Experiment gives BaTiO3 (Pm-3m) a volume of 12.86 Å³/atom (diffraction).
Task: estimate the LDA result for cubic BaTiO3 [Pm-3m].
Answer: cell volume per atom 12 Å³ per atom